compound & symmetry & system & theory & remark & atomic volume [Å³/atom] & experiment \\
\hline
PdPt$_{5}$Ge$_{2}$Si & Amm2, #38 & - & DFT-PBEsol & - & 14.8 & - \\
SnZrSe$_{2}$Te$_{2}$ & P3m1, #156 & - & rVV10 & - & 29.7 & - \\
TlAuYLi & F-43m, #216 & - & SCAN & - & 19.7 & - \\
AgPd$_{2}$Hf & P4/mmm, #123 & - & r2SCAN+D3(BJ)-ATM+SOC & - & 16.6 & - \\
CrFe4 & I4/mmm & - & DFT (r2SCAN) & doubtful & 11.9 & - \\
Ir$_{2}$Nb & I4/mmm, #139 & - & PET-OMat-S (machine-learned potential) & - & 16.1 & - \\
double perovskite barium manganese tungstate & #225 & - & MACE-MPA-0 (machine-learned potential) & not the ground state & 14.6 & - \\
Pb$_{3}$MgSe$_{3}$Te & R3m, #160 & - & mBEEF & - & 33.7 & - \\
ScS2 & C2/m & - & DFT-PBEsol & - & 18.9 & - \\
Al$_{2}$In$_{4}$NAs$_{5}$ & Pm, #6 & - & DFT (r2SCAN) & - & 24.1 & - \\
Al$_{4}$N$_{3}$As & Pmm2, #25 & - & DFT (LDA) & - & 12.2 & - \\
HfOS & P4/nmm & - & MS0 & - & 13.3 & - \\
ZnMg$_{3}$SeTe$_{3}$ & Cm, #8 & - & DFT (r2SCAN) & - & 30.6 & - \\
hexagonal ZnSe & - & - & DFT (LDA) & - & 22.2 & volume = 22.39 Å³/atom (diffraction) \\
Al$_{2}$B$_{2}$AsP$_{3}$ & Pm, #6 & - & B3PW91 & - & 16.3 & - \\
RbAcSe2 & P63/mmc & - & SevenNet-0 (machine-learned potential) & - & 37.4 & - \\
L12 Ni$_{3}$Pt & Pm-3m, #221 & +1% biaxial strain in the (001) plane & MEAM (force field) & - & 12.1 & - \\
Ba$_{4}$TeO$_{3}$ & Pm-3m, #221 & - & DFT (r2SCAN) & - & 28.8 & - \\
SBr & Aea2, #41 & at 6 GPa & PET-OMat-S+D3(BJ) (machine-learned potential) & - & 21.9 & SBr (Aea2) at ambient pressure: volume = 30.02 Å³/atom (diffraction) \\
ZnMgO$_{2}$ & P4/mmm, #123 & at 10 GPa & PET-OMat-S (machine-learned potential) & - & 9.4 & - \\
GePTe$_{3}$ & R-3, #148 & - & rVV10 & - & 30.9 & - \\
Zn$_{2}$TiHf & P4mm, #99 & - & hybrid DFT (HSE06) & - & 17.1 & - \\
SiGe & R-3m, #166 & +1.5% biaxial strain in the (0001) plane & Tersoff (force field) & - & 21.8 & - \\
AlCuS$_{2}$ & P6$_{3}$/mmc, #194 & -1.2% uniaxial strain along [11-20] & MACE-MPA-0+D3(BJ) (machine-learned potential) & - & 17.9 & unstrained AlCuS2 (I-42d): volume = 18.38 Å³/atom (diffraction) \\